Simulation summary

According to DFT (PBE), a TaZrC2(10-10) slab (R-3m) (5.6-Å-thick slab) has a work function φ of 4.1 eV. According to PBE+D3(BJ), substitutional Te on the I site (site 2 of 2) in ordered RuBr1.5I1.5 (Amm2) (16.7% Te doping) (remark: doubtful) has a mean dopant-site bond length (CN = 2) of 2.530 angstrom. In experiments on GeTe (R3m), the electron affinity is 4.2 eV (2e+20 carriers per cm³, from Al-Al2O3-GeTe junction, tunnelling). At the DFT (PBEsol) level, the (100) surface of cubic GeTe (Fm-3m) (6.0 Å film) (remark: doubtful: the cells may differ in a second way, such as a distortion that only some of them made, so their differences needn't come from the stated change) shows an EA of 3.5 eV. At the DFT (PBE) level, a NiCo2Si6(10-10) slab (P-3m1) (6.6-Å-thick slab) shows a work function φ of 4.8 eV. As measured, AuKO2 (Pmmm) has a density of 7.06 g/cm³ (X-ray powder diffraction). According to DFT (PBEsol), AuKO2 (P21/c) has a density ρ of 6.972 g/cm³, a mean nearest-neighbour distance of 2.149 angstrom, a lattice parameter along the a axis of 5.769 angstrom, a unit-cell parameter b of 4.030 angstrom, a unit cell dimension c of 5.560 angstrom and a lattice angle β of the conventional cell of 98.89 degrees. As measured, bulk SiO2 (P42/mnm) has an optical gap of 8.75 eV (single crystal, 290 K, optical absorption threshold). At the DFT (r2SCAN) level, a SiO2(010) slab (Pna21) (7.1-Å-thick slab) shows a calculated direct band gap of 4.357 eV. According to PBE0, ordered Sc0.6Al0.4N (R-3m) has a calculated largest spacing between adjacent energy levels near the Fermi level of 2.228 eV and a calculated ε(lowest unoccupied) − ε(highest occupied) of 2.228 eV. Measurements on Si0.5Ge0.5 (alloy, amorphous) find an optical gap of 1.43 eV (film, hydrogenated a-Si,Ge:H, about 50 at.% Ge, magnetron sputtered, Tauc plot). According to HSE06@PBE, a zinc-blende Si0.5Ge0.5(110) slab (F-43m) (d_slab = 9.8 Å, hydrogen termination) has a calculated Eg of 1.7 eV. At the DFT (PBEsol) level, ZnHg3MgTe5 (Imm2) shows a G_Hill of 14.42 GPa, an E_VRH of 38.80 GPa, a νH of 0.345, an aggregate compressional wave velocity VP of 3.019 km s⁻¹, a polycrystalline shear wave velocity of 1.467 km s⁻¹ and a Debye temperature from elastic wave velocities of 153.1 K. At the DFT (PBE) level, PbVSe3 (P63/mmc) shows a net magnetization of 0.1 μB per atom. At the DFT (LDA) level, a SnHfO4(100) slab (Cmmm) (13.4-Å-thick slab) shows an E_vac − E_VBM of 7.8 eV. According to DFT (PBE), neutral antisite In on the As sublattice (site 3 of 3) in ordered In0.4Al0.6As (C2) (supercell size: 40 atoms) (remark: doubtful) has a net magnetic moment of the simulation cell (spin only) of 0.366 μ_B and a largest local magnetic moment (spin contribution) of 0.028 μ_B. At the optB88-vdW level, a sheet of HfZrSnSe6 (P312) (1 layer) (remark: doubtful: it includes the strain energy of another functional's geometry) shows an E_f of -0.9 eV atom⁻¹. According to DFT (PBEsol), substitutional Mg on the Ga site in ordered Ga0.5Al0.5P (P-4m2) (1 out of 8) (remark: doubtful) has a ΔE_sub of 0.8 eV. At the DFT (PBEsol) level, Bi2Sb2SeSTe4 (Cm) shows a cell volume per atom of 31 A^3/atom. At the DFT (PBE) level, C substituting for N in Si2N2O (Cmc21) (1 in 16) shows a lattice parameter along the a axis of 8.973 angstrom, a unit-cell parameter b of 5.571 angstrom, a unit cell dimension c of 4.925 angstrom, a mean dopant-site bond length (CN = 3) of 1.817 angstrom and a change in cell volume per atom of 1.088 %. According to DFT (PBEsol), an Al3Ni(010) slab (P21/m) (4.3-Å-thick slab) has a mean nearest-neighbour distance of 2.481 angstrom, a film thickness (nucleus to nucleus) of 3.049 angstrom and a min. internuclear distance of 2.394 angstrom. According to DFT (PBE), an InTi2C MAX phase(11-20) slab (4.7-Å-thick slab) has a DOS near EF (about ±0.2 eV) of 0.852 states/eV per atom. According to DFT (PBE), Al2CS (R-3m) has a lattice parameter along the a axis of 3.210 angstrom, a unit cell dimension c of 16.49 angstrom, a density ρ of 3.320 g/cm³, a mean nearest-neighbour distance of 2.223 angstrom and a min. internuclear distance of 2.122 angstrom. At the SevenNet-0 (machine-learned potential) level, a MnS2(001) slab (Fd-3m) (4.7-Å-thick slab) shows a surface energy of 0.4 J/m². According to MACE-MPA-0 (machine-learned potential), the (10-10) surface of Ti2CN (P-3m1) (10.4 Å film) has a surface energy of 2.8 J/m². According to DFT (LDA), the neutral Ge vacancy in C54 TiGe2 (36-atom supercell, Ti-rich conditions) has a defect formation enthalpy ΔHf of 1.2 eV. According to DFT (PBE), MoHfO5 (Pmn21) has an electron effective mass of 1.08 m0. According to PBEsol+D3(BJ), the neutral Cd vacancy (site 6 of 6) in Cd6TeS3Se2 (Cm) (supercell size: 36 atoms) (remark: doubtful) has a net magnetic moment of the simulation cell (spin only) of 0.250 μ_B and a largest local magnetic moment (spin contribution) of 0.036 μ_B. At the PET-MAD-S 1.6 (machine-learned potential) level, ordered In0.6Al0.4P (R3m) shows a bulk modulus B0 of 71 GPa. At the HSEsol level, Cu7NaO4 (C2/m) shows a calculated largest spacing between adjacent energy levels near the Fermi level of 2.351 eV and a calculated ε(lowest unoccupied) − ε(highest occupied) of 2.351 eV. At the DFT (r2SCAN) level, Se substituting for As in SrCu4As2 (R-3m) (1 in 8) shows a DOS near EF (about ±0.4 eV) of 0.200 states/eV per atom. According to DFT (PBE), a (100)-oriented film of CuAl2 (around 13 angstroms thick, outermost copper swapped out for ruthenium) has a mean nearest-neighbour distance of 2.585 angstrom, a z_max − z_min of the atomic positions of 11.48 angstrom and a first-neighbor distance from a substitutional site to the film's host atoms of 2.534 angstrom. According to MACE-MPA-0 (machine-learned potential), neutral O in an interstitial position in TaZrB4 (P6/mmm) (24-atom supercell, referenced to the pure elements) has a defect formation enthalpy ΔHf of 0.9 eV. According to r²SCAN+D3(BJ), Pb2SiGeO8 (Pm) (remark: doubtful: it includes the strain energy of another functional's geometry) has an E_f of -1.5 eV atom⁻¹. At the DFT (r2SCAN) level, Bi substituting for Hf in Mg2GeHfO6 (R3) (1 in 4) shows a net magnetic moment of the simulation cell (spin only) of 1 μ_B and a largest local magnetic moment (spin contribution) of 0.185 μ_B. At the MS2 level, a MgGaAlO4(11-20) slab (R3m) (7.9-Å-thick slab) shows an EA of 3.1 eV.